RbBaSnNbO6 [F-43m] by DD-r2SCANH with spin-orbit coupling → theoretical bandgap energy 5.49 eV
Ge$_{3}$N$_{4}$ (germanium nitride) [I-43d, #220] by r2SCAN+rVV10 → theoretical bandgap energy 2.34 eV
KHg$_{2}$NbMo$_{2}$Te$_{2}$Se$_{4}$ [Cmcm, #63] by r2SCAN+rVV10 → theoretical bandgap energy 0.69 eV
As2TeSe2 [C2/m] by HSE → theoretical bandgap energy 1.00 eV; vs experimental value: As2TeSe2 (amorphous): optical gap = 1.01 eV (optical absorption edge)
NaLaThRuAsO2Te [P4/nmm] by r²SCAN → theoretical bandgap energy 0.00 eV
Be2AlF7 [R-3] by DD-RSH-CAM → theoretical bandgap energy 15.96 eV
Cs5KTi2O7 [#2] by HSE → theoretical bandgap energy 4.93 eV
PdSeS [P2$_{1}$2$_{1}$2$_{1}$, #19] by HSE → theoretical bandgap energy 0.82 eV; vs experimental value: PdSeS (PdS2 type): band gap = 0.65 eV
AgBiP$_{2}$Se$_{6}$ [R3, #146], start: HSE06 by G₀W₀@HSE06 with spin-orbit coupling → theoretical bandgap energy 2.21 eV; vs experimental value: AgBiP2Se6 (R-3): band gap = 1.4 eV (powder, 295 K, diffuse reflectance)
YCoWO6 [Pna21] by HSE → theoretical bandgap energy 3.19 eV
AcCdPO [R-3m, #166] by HSE → theoretical bandgap energy 1.07 eV
Na2TiMoO6 [R3] by r2SCAN+U → theoretical bandgap energy 2.54 eV
YAB (YAB) by HSE06 with spin-orbit coupling → theoretical bandgap energy 7.39 eV; vs experimental value: optical gap = 7.5 eV (ultraviolet transmission cutoff)
Ba$_{6}$PdTi$_{2}$O$_{11}$ [Immm, #71] by r²SCAN → theoretical bandgap energy 0.47 eV
Ba$_{2}$Te$_{7}$O$_{16}$ [C2, #5] by PBE0 → theoretical bandgap energy 4.67 eV
In$_{7}$Ir$_{9}$S$_{24}$ [C2/m, #12] by r2SCAN+rVV10 → theoretical bandgap energy 0.46 eV
CeHf2GeO8 [I-42m] by HSE → theoretical bandgap energy 3.63 eV
NaLiGa$_{6}$Sn$_{2}$P$_{8}$ [P3m1, #156] by HSE → theoretical bandgap energy 1.10 eV
BaIrP [P2$_{1}$3, #198] by HSE → theoretical bandgap energy 0.00 eV
KNbS$_{2}$ [P6$_{3}$/mmc, #194] by HSE → theoretical bandgap energy 1.36 eV
GaSe (gallium selenide) [P-3m1, #164] by HSE → theoretical bandgap energy 1.50 eV; vs experimental value: GaSe (P-6m2): band gap = 1.98 eV (modulated reflectance at room temperature)
Sr$_{4}$PtBi$_{2}$ [I-42d, #122] by HSE → theoretical bandgap energy 0.96 eV
KTlRe2O8 [P21] by HSE → theoretical bandgap energy 4.58 eV
LiBiS$_{2}$ [P3m1, #156] by HSE → theoretical bandgap energy 2.24 eV
GaAl$_{3}$N$_{4}$ [P-43m, #215] by DD-r2SCANH with spin-orbit coupling → theoretical bandgap energy 5.52 eV; vs experimental value: GaAl3N4 (alloy, P63mc): band gap = 5.2 eV (film, doped, 295 K, photoluminescence)
Tl$_{3}$ScSi$_{2}$Te$_{6}$ [P-31c, #163] by HSE → theoretical bandgap energy 1.28 eV
CuCdSi$_{3}$Sb$_{5}$ [P1, #1] by HSE → theoretical bandgap energy 0.63 eV
scheelite-type barium tungstate by r2SCANh → theoretical bandgap energy 6.17 eV
Ag3AsS4 [Pmn21] by DD-r2SCANH with spin-orbit coupling → theoretical bandgap energy 1.68 eV
Tl4RaSe7 [Pc] by r2SCAN+rVV10 → theoretical bandgap energy 0.68 eV
NbRuB$_{2}$ [Pmc2$_{1}$, #26] by GGA-PBEsol → theoretical bandgap energy 0.00 eV
ScInO$_{3}$ [R3c, #161] by r2SCANh → theoretical bandgap energy 4.38 eV